First-principles data

r2SCAN+D3(BJ) predicts that a sheet of CuAsO2 (P-1) (1 layer) has a theoretical electronic band gap of 2.2 eV.

HSE06 hybrid DFT predicts that YAu₄Zn₃(101̄0) surface (R3̄m) (t_film = 3.8 Å) has a theoretical electronic band gap of 0.0 eV.

r2SCAN meta-GGA gives Cu₃ZnAl₂(001) surface (Imma) (t_film = 6.3 Å) a theoretical electronic band gap of 0.0 eV.

HSE06 hybrid DFT gives MgZr₃Ir₂NiGa₂ (Amm2) a theoretical electronic band gap of 0.0 eV.

HSE06 hybrid DFT gives MgSnZn₂O₄ (Cm) a theoretical electronic band gap of 2.3 eV.

HSE06 hybrid DFT predicts that Zr₃RhPd₂Al₃ (P6̄2m) has a theoretical electronic band gap of 0.0 eV.

HSE06 hybrid DFT gives the (100) surface of YScSi (I4/mmm) (6.3 Å film) a theoretical electronic band gap of 0.0 eV.

HISS+SOC gives AlSiTe (R-3m) a theoretical electronic band gap of 1.7 eV.

HSE06 hybrid DFT gives Ca₃Al₂Si₂(100) surface (Immm) (t_film = 10.2 Å) a theoretical electronic band gap of 0.0 eV.

HSE06 hybrid DFT gives the (10-10) surface of Zr3CoAl3Sn2 (P-62m) (6.0 Å film) a theoretical electronic band gap of 0.0 eV.

r2SCAN+D3(BJ)-ATM gives InTaO₄(100) surface (Cmmm) (t_film = 10.1 Å) a theoretical electronic band gap of 0.3 eV.

HISS gives ordered Cd₀.₆Zn₀.₄Se₀.₂Te₀.₈(010) surface (Imm2) (t_film = 8.8 Å) a theoretical electronic band gap of 2.4 eV.

HSE06+D3 predicts that ordered Sn₀.₅Ge₀.₅SSe (Cm) has a theoretical electronic band gap of 1.2 eV.

DFT-LDA gives InAl₂As₃(100) surface (Pmn2₁) (t_film = 8.2 Å) a theoretical electronic band gap of 1.2 eV.

DFT-LDA predicts that HfPd2Si2 (I4/mmm) has a theoretical electronic band gap of 0.0 eV.

HSEsol predicts that PdPt₂Sb₂ (R3̄m) has a theoretical electronic band gap of 0.0 eV.

GGA-PBEsol predicts that La₃ZnIn₂(112̄0) surface (P3̄m1) (t_film = 8.1 Å) has a theoretical electronic band gap of 0.0 eV.

HSE06 hybrid DFT gives Fe₄CoGa₂(0001) surface (R3̄m) (t_film = 17.4 Å) a theoretical electronic band gap of 0.0 eV.

r2SCAN-L gives TiAs (P213) a theoretical electronic band gap of 0.0 eV. As measured, TiAs (P63/mmc) has a band gap of 0 eV (metallic, no gap).

vdW-DF3-opt1 predicts that LaCoAl(100) surface (Pbcm) (t_film = 5.6 Å) has a theoretical electronic band gap of 0.0 eV.

HSE06 hybrid DFT predicts that Ti₅NbRu₆(001) surface (Immm) (t_film = 13.0 Å) has a theoretical electronic band gap of 0.0 eV.

GGA-PBEsol gives Rh₃CuNi₄ (Cmmm) a theoretical electronic band gap of 0.0 eV.

HISS gives RuH (Fm3̄m) a theoretical electronic band gap of 0.0 eV.

HSE06 hybrid DFT gives BaAg₂SiSe₂Te₂(100) surface (C2) (t_film = 14.7 Å) (remark: doubtful: the cells may differ in a second way, such as a distortion that only some of them made, so their differences needn't come from the stated change) a theoretical electronic band gap of 1.9 eV.

HSE06 hybrid DFT gives ordered In₀.₅Al₀.₅P₀.₅As₀.₅ (Cm) a theoretical electronic band gap of 1.9 eV.

HSE06 hybrid DFT predicts that the (010) surface of Pb4Cd2S3Se3 (C2/m) (18.5 Å film) has a theoretical electronic band gap of 1.0 eV.

HSE06 hybrid DFT predicts that SrCaSi (P6̄2m) has a theoretical electronic band gap of 0.4 eV.

rMS-RPBEl gives Zr2Si (P-62m) a theoretical electronic band gap of 0.0 eV. Experimentally, Zr2Si (tetragonal, I4/mcm) has a band gap of 0 eV (metallic, no gap).

HSE06 hybrid DFT predicts that PtNi₃(112̄0) surface (R3̄m) (t_film = 7.8 Å) has a theoretical electronic band gap of 0.0 eV.

HSE06 hybrid DFT gives ordered Mg₀.₅Cd₀.₂₅Zn₀.₂₅Se(112̄0) surface (P3m1) (t_film = 6.3 Å) a theoretical electronic band gap of 3.2 eV.

r2SCAN+D3(BJ) predicts that a freestanding sheet of LuHCl (R3̄m) (1L) has a theoretical electronic band gap of 0.0 eV.

PBEsol+D3(BJ) predicts that Ga₄SiO₈(110) surface (C2/m) (t_film = 8.5 Å) has a theoretical electronic band gap of 2.2 eV.